AgPtAsS2 in Cmc21
functional: HSE
computed band gap: 0.7 eV

C5H3BrN2S in P21/c
functional: HSE
computed band gap: 4.2 eV

CdH2Se2O8 in P21/c
functional: HSE
computed band gap: 4.9 eV

ScMoAl2 in Immm
functional: r²SCAN
computed band gap: 0.0 eV

YbAl2Ge2 in P-3m1
functional: HSE
computed band gap: 0.0 eV

Ca2Pd4Sb3 in Cmce
functional: r²SCAN
computed band gap: 0.0 eV

TaPd7Pt4 in P-1
functional: r²SCAN
computed band gap: 0.0 eV

Rb2TcI4Br2 in I4/mmm
functional: HSE
computed band gap: 1.9 eV

Na2CuP2O7 in C2/c
functional: HSE
computed band gap: 4.3 eV

Zn2TaN3 in Cmc21
functional: GW (G₀W₀@r2SCAN)
computed band gap: 3.6 eV
expt.: Zn2TaN3 (alloy, P63mc): band gap = 2.4 eV (film, UV-Vis absorption)

Na2CaPuSe4 in P2/m
functional: HSE
computed band gap: 1.4 eV

Cs2RbMn2F7 in I4/mmm
functional: HSE
computed band gap: 5.3 eV